Simulation summary

At the DFT (PBE) level, Ta3NbCo8 (space group R3m) (biaxially strained by +3% in the (0001) plane, cell otherwise fixed) shows an electronic density of states near the Fermi level (within about 0.4 eV) of 1.597 states/eV per atom, a spin polarisation near the Fermi level of -14.66 %, a maximum local spin moment of 0.635 Bohr magnetons and a ⟨σ∥⟩ (tension positive) of 14.25 GPa. At the PBEsol+D3(BJ) level, CaSO4 (space group F-43m) (uniaxially strained by +1% along [111]) shows a mean atomic volume of 25.1 A^3/atom. As measured, unstrained CaSO4 (Cmcm) has a volume of 12.72 Å³/atom (diffraction). According to DFT (PBE), rutile SnO2 has a mean atomic volume of 12.6 A^3/atom. Experimentally, it has a volume of 11.97 Å³/atom (diffraction). At the MACE-MPA-0 (machine-learned potential) level, Mg6HgS7 (space group R-3m) shows a mean atomic volume of 18.5 A^3/atom. According to revPBE, LaSb5O12 (space group R-3m) has a mean atomic volume of 15.5 A^3/atom. As measured, LaSb5O12 (R-3m) has a volume of 13.96 Å³/atom (293 K, diffraction). At the PET-OMat-S (machine-learned potential) level, PdNi3Ge2Si2 (space group Pm) (remark: without LO-TO splitting) shows a highest phonon wavenumber at q = 0 (without LO–TO splitting) of 377 cm^-1. According to DFT (PBE), CdSb4 (space group P21/c) has an electronic density of states near the Fermi level (within about 0.4 eV) of 0.211 states/eV per atom. At the DFT (r2SCAN) level, Cd3Zn2O5 (space group R-3m) (uniaxially strained by +1% along [0001]) shows a mean atomic volume of 11.7 A^3/atom. According to DFT (PBEsol), WAsSe4 (space group I41/a) has a mean atomic volume of 21.5 A^3/atom. At the mBJ level, Sr2ZrHfO6 (space group Fm-3m) shows a theoretical Eg (direct) of 4.715 eV. At the DFT (r2SCAN) level, TiVCSi (space group R3m) shows a theoretical E_gap of 0.00 eV. According to PET-MAD-S 1.6 (machine-learned potential), Al3PAsSb (space group P3m1) (-3% equibiaxial strain in (0001)) has a mean atomic volume of 23.1 A^3/atom. At the DFT (PBEsol) level, a nanosheet of NiI2 (remark: not the ground state) shows an IP of 5.03 eV. At the LDA (VWN) level, MgZnO2 (space group P3m1) (+2.4% equibiaxial strain in (0001)) shows a theoretical E_gap of 1.64 eV. In experiments on Mg0.5Zn0.5O (alloy), the band gap is 4.5 eV (film, metastable solid solution). According to PET-OMat-S (machine-learned potential), ZrTiGe2 (space group Pmma) has an enthalpy of formation of -0.53 eV per atom. At the DFT (PBE) level, MnOTe (space group Imm2) (+2% biaxial strain in the (001) plane) shows a total magnetic moment per atom of 0.00 μ_B/atom. According to PBE+D3(BJ), Mg2Br3I (space group P3m1) (at 1 GPa) has a theoretical Eg (direct) of 3.063 eV. At the revPBE level, VWC (space group Pmn21) (uniaxially strained by -1.6% along [100]) shows an electronic density of states near the Fermi level (within about 0.2 eV) of 0.537 states/eV per atom. According to DFT (r2SCAN), Ir2B3 (space group C2/m) (+0.75% uniaxial strain along [001]) has an electronic density of states near the Fermi level (within about 0.2 eV) of 0.298 states/eV per atom, an energy relative to the unstrained structure of 0.308 meV atom⁻¹ and a uniaxial stress σ (positive in tension) of 1.230 GPa. According to DFT (PBEsol), In2GaAlSe6 (space group R3) has an elastic tensor component C44 of 16.26 GPa, a Poisson's ratio from the Hill-averaged bulk and shear moduli of 0.360, a vL (polycrystal) of 4.151 km/s, a polycrystalline transverse sound velocity of 1.941 km/s and an elastic Debye temperature θD of 228.5 K. According to DFT (PBE), rock-salt ScN (space group Fm-3m) (+2% equibiaxial strain in (111)) has a unit-cell edge length a of 4.566 Å, a mass density of 4.116 g/cm³, a mean nearest-neighbour (NN) spacing of 2.283 Å, a shortest N–neighbor distance in the first coordination shell of 2.283 Å, a maximum distance from N to its first-shell neighbors of 2.283 Å and a lattice strain Δd/d0 of the (111) planes of -0.829 %. Measurements on unstrained ScN (Fm-3m) find a density of 4.2 g/cm³. Measurements on unstrained ScN (NaCl type, Fm-3m) find a = 4.496 Å (298 K). At the DFT (PBEsol) level, L21 Cu2NiSn shows a mean atomic volume of 13.3 A^3/atom. In the lab, it shows a volume of 13.26 Å³/atom (diffraction). According to PET-OMAD-S+D3(BJ) (machine-learned potential), Sc2Y2AlN5 (space group R3m) has a K0 of 196 GPa. At the SevenNet-l3i5 (machine-learned potential) level, Sr2ZrSi2O8 (space group P4bm) (remark: without LO-TO splitting) shows a highest phonon wavenumber at q = 0 (without LO–TO splitting) of 1011 cm^-1. According to DFT (PBEsol), TaNb3Se8 (space group P2/m) (+1.5% strain along the [100] axis, no transverse cell relaxation) has a mean nearest-neighbour (NN) spacing of 2.550 Å, a shortest Nb–neighbor distance in the first coordination shell of 2.549 Å and a maximum distance from Nb to its first-shell neighbors of 2.618 Å. According to PBE+D3(BJ), Sn4S3SeTe4 (space group P3m1) ([11-20]–[1-100] shear strain: +3.6%) has a mean nearest-neighbour (NN) spacing of 2.754 Å, a shortest Te–neighbor distance in the first coordination shell of 2.922 Å and a maximum distance from Te to its first-shell neighbors of 2.944 Å. According to GFN1-xTB (tight binding), AlB3N3As (space group Imm2) (remark: doubtful: it relaxed to a cell whose proportions differ from the given one's by over 8%; without LO-TO splitting) has a highest phonon wavenumber at q = 0 (without LO–TO splitting) of 1164 cm^-1. According to revPBE, GaTaC2 (space group P63mc) has a theoretical Eg (direct) of 1.127 eV. According to DFT (r2SCAN), PbZrO3 (space group P4mm) has a mass density of 7.856 g/cm³, a mean nearest-neighbour (NN) spacing of 2.140 Å, a unit-cell edge length a of 4.138 Å, a cell length c of 4.277 Å and a d_min(Pb–any atom) of 2.557 Å. Experiment gives PbZrO3 (Pbam) a density of 8.3 g/cm³. At the optB88-vdW level, HgBr (space group I4/mmm) (uniaxially strained by +1.6% along [100]) shows a hole effective mass (harmonic mean over directions) of 0.674 m₀. At the PBE+U level, Cu2Cr2V2O11 (space group C2/m) shows a unit-cell edge length a of 15.67 Å, a lattice constant b of 3.675 Å, a cell length c of 8.491 Å and a conventional unit-cell parameter β of 122.4 degrees. At the DFT (PBE) level, PdMn (space group P4/mmm) (remark: doubtful: it includes the strain energy of another functional's geometry) shows an enthalpy of formation of -0.35 eV per atom.